Calculated properties

| compound | symmetry | system | experiment | theory | remark | highest phonon wavenumber at q = 0 (without LO–TO splitting) [cm-1] |
|---|---|---|---|---|---|---|
| Mn2CoZn | P4mm | at 5 GPa | - | DFT (r2SCAN) | without LO-TO splitting | 268 |
| α-N | Pa-3 | at 1 GPa | N2 (Pa-3) at ambient pressure: highest zone-centre phonon = 2328 cm⁻¹ (Raman) | vdW-DF3-opt1 | without LO-TO splitting | 2336 |
| ZnMgLa2N | P4/mmm, no. 123 | at 1.5 GPa | - | hybrid DFT (HSE06) | without LO-TO splitting | 537 |
| MgK2H3F | Immm, no. 71 | +1% biaxial strain in the (001) plane | - | r2SCAN+D3(BJ) | without LO-TO splitting | 1222 |
| BeO | Pm-3n, no. 223 | - | BeO (bromellite, P63mc): highest zone-centre phonon = 1097 cm⁻¹ (Raman) | DFT (LDA) | without LO-TO splitting | 1044 |
| VSrP2O8 | C2/m, no. 12 | - | - | DFT-PBEsol | without LO-TO splitting | 1157 |
| Pt2PdSrO6 | Cmmm, no. 65 | - | - | DFT-PBEsol | without LO-TO splitting | 659 |
| In3VZr2 | R-3m, no. 166 | - | - | DFT (r2SCAN) | without LO-TO splitting | 335 |
| TiSi4C5 | I-4, no. 82 | +2.4% biaxial strain in the (001) plane | - | DFT-PBEsol | without LO-TO splitting | 781 |
| TiMoSiGe3 | C2, no. 5 | -1.5% biaxial strain in the (010) plane | - | PET-MAD-S 1.6 (machine-learned potential) | without LO-TO splitting | 363 |
| Ga2Ag2SeSTe2 | C2, no. 5 | +1% biaxial strain in the (001) plane | - | DFT (r2SCAN) | without LO-TO splitting | 313 |
| AuMoTi2 | P4/mmm, no. 123 | - | - | PET-MAD-S 1.6 (machine-learned potential) | without LO-TO splitting | 296 |
| MgMnO3 | R-3 | - | - | DFT (r2SCAN) | not the ground state; without LO-TO splitting | 697 |
| Bi3O4Cl | P4/mmm | - | - | DFT (r2SCAN) | without LO-TO splitting | 510 |
| InZnAgCu | F-43m, no. 216 | - | - | PET-OMAD-S (machine-learned potential) | without LO-TO splitting | 156 |
| AlIn3SbN3 | Pmm2, no. 25 | - | - | hybrid DFT (HSE06) | without LO-TO splitting | 567 |
| CuAgYMg | F-43m, no. 216 | - | - | DFT-PBEsol | without LO-TO splitting | 222 |
| ordered MgSe0.5Te0.5 | P4/mmm, no. 123 | - | - | vdW-DF2 | without LO-TO splitting | 202 |
| Ni4PdPt | F-43m, no. 216 | on the lattice of MnPdNi4 | - | hybrid DFT (HSE06) | doubtful: the run may have ended in a false, metastable or unconverged electronic or spin state; without LO-TO splitting | 479 |
| PbTe | P2_1/m, no. 11 | at 1.5 GPa | PbTe (Fm-3m) at ambient pressure: highest zone-centre phonon = 31.7 cm⁻¹ (a transverse optical mode, at 300 K) | DFT-PBEsol | without LO-TO splitting | 108 |
| Be4CdTe5 | I-4m2 | +1.6% uniaxial strain along [001] | - | hybrid DFT (HSE06) | without LO-TO splitting | 521 |
| Ba2SeH2 | I4/mmm, no. 139 | -1% biaxial strain in the (100) plane | - | HISS | without LO-TO splitting | 896 |
| AlMoNbTa | P4mm, no. 99 | - | - | DFT-PBEsol | without LO-TO splitting | 304 |
| YNa2AsO4 | P2/m, no. 10 | - | - | DFT (r2SCAN) | without LO-TO splitting | 517 |
| Al6PAs5 | C222, no. 21 | - | - | PET-OMAD-S (machine-learned potential) | without LO-TO splitting | 410 |
| δ′-NbN | P6_3/mmc, no. 194 | +0.5% biaxial strain in the (11-20) plane | - | hybrid DFT (HSE06) | without LO-TO splitting | 685 |
| GdKTe2 | R-3m, no. 166 | +1.6% uniaxial strain along [0001] | - | hybrid DFT (HSE06) | without LO-TO splitting | 150 |
| SnPd2Au | P3m1, no. 156 | - | - | DFT-PBEsol | without LO-TO splitting | 205 |
| SnInAgTi | Pmmm, no. 47 | - | - | DFT-PBEsol | without LO-TO splitting | 221 |
| Hf2ZrSSe5 | P3m1, no. 156 | - | - | rVV10 | without LO-TO splitting | 300 |
| MnP-type PdSi | Pnma, no. 62 | -1.2% uniaxial strain along [001] | - | DFT-PBEsol | without LO-TO splitting | 384 |
| CuBa2O3 | Immm, no. 71 | - | - | DFT-PBEsol | without LO-TO splitting | 471 |